- ditantalum pentoxide [No. 55]: DFT-r2SCAN atomic volume 17.3 A^3/atom [lab value: Ta2O5 (Pmmm): volume = 12.73 Å³/atom (diffraction)]
- CsLaGe2O6 [No. 123]: DFT-r2SCAN atomic volume 12.0 A^3/atom
- NaHg2GaS4 [No. 5]: DFT-PBEsol atomic volume 24.2 A^3/atom
- Pb4ZnSe3Te2 [No. 166]: GFN1-xTB (tight binding) atomic volume 26.8 A^3/atom
- Rb2CuPo2 [Ibam], +1% biaxial strain in the (001) plane: PET-MAD-S 1.6 (machine-learned potential) atomic volume 40.2 A^3/atom
- Cr4AuGeC2 [P-6m2]: DFT-PBEsol atomic volume 11.1 A^3/atom
- ordered Ge0.875Sn0.125 [No. 215]: DFT-r2SCAN atomic volume 24.3 A^3/atom
- PbMgS2 [No. 122]: SCAN+rVV10 atomic volume 27.7 A^3/atom
- Ba2ZnSeO6 [R-3m]: PET-MAD-S 1.6 (machine-learned potential) atomic volume 13.2 A^3/atom
- BeZnHg3Te5 [Pm]: DFT-HSE06 atomic volume 31.4 A^3/atom
- K2Ca2SbBi [No. 99]: CAM-B3LYP atomic volume 39.8 A^3/atom
- MgTa2S4 [No. 44], at a pressure of 16 GPa: DFT-PBEsol atomic volume 15.9 A^3/atom
- TiAu4 [Pnma], +0.75% biaxial strain in the (001) plane: DFT-PBEsol atomic volume 16.7 A^3/atom
- Co5Al [P-62m], at 2 GPa: MEAM (force field) atomic volume 11.5 A^3/atom
- Pd5Al [No. 59]: DFT-HSE06 atomic volume 14.6 A^3/atom
- O3-sodium nickel dioxide [No. 166]: DFT-PBEsol atomic volume 9.7 A^3/atom [lab value: NaNiO2 (C2/m): volume = 9.98 Å³/atom (diffraction)]
- chromium dichloride [No. 36]: rVV10 (remark: not the ground state) atomic volume 23.1 A^3/atom [lab value: CrCl2 (Pnnm): volume = 22.88 Å³/atom (diffraction)]
- HgF [F-43m]: rev-vdW-DF2 atomic volume 22.0 A^3/atom [lab value: HgF (I4/mmm): volume = 18.25 Å³/atom (diffraction)]
- FeNbGe2 [No. 59], all spins aligned parallel: WC atomic volume 15.1 A^3/atom
- Ga2Al5N4Bi3 [No. 160]: DFT-PBEsol atomic volume 17.2 A^3/atom
- CoRu2Sb [No. 225], (111) in-plane biaxial strain of +2%: DFT-PBEsol atomic volume 14.5 A^3/atom
- CoIrAl [F-43m]: SOGGA atomic volume 15.3 A^3/atom
- D022 VPt3 [No. 139], (001) in-plane biaxial strain of +1.2%: MEAM (force field) atomic volume 14.7 A^3/atom [lab value: unstrained VPt3 (I4/mmm): volume = 14.36 Å³/atom (diffraction)]
- rocksalt cadmium monosulfide, at a pressure of 7.5 GPa: r2SCAN+SOC atomic volume 18.9 A^3/atom [lab value: CdS (F-43m) at ambient pressure: volume = 24.81 Å³/atom (diffraction)]
- Sc2GeS4 [No. 227]: DFT-HSE06 atomic volume 22.7 A^3/atom
- MoRu2Ni [P4/mmm]: rMS-RPBEl atomic volume 13.2 A^3/atom
- KPtO6I [P312]: TM atomic volume 15.5 A^3/atom
- Y2Pt6Al [No. 12], (001) in-plane biaxial strain of +1.5%: PET-OMat-S (machine-learned potential) atomic volume 18.5 A^3/atom
- Heusler MnCo2Si [Fm-3m], +1.2% biaxial strain in the (001) plane: DFT-PBEsol atomic volume 10.9 A^3/atom [lab value: unstrained MnCo2Si (Fm-3m): volume = 11.09 Å³/atom (diffraction)]
- InGa5PSb5 [P3m1]: vdW-DF2 atomic volume 32.4 A^3/atom
- Cu2CoI4 [Fmm2], +0.75% biaxial strain in the (001) plane: MACE-MPA-0 (machine-learned potential) atomic volume 32.0 A^3/atom
- PdInCl6 [No. 2]: PET-OMAD-S (machine-learned potential) atomic volume 22.6 A^3/atom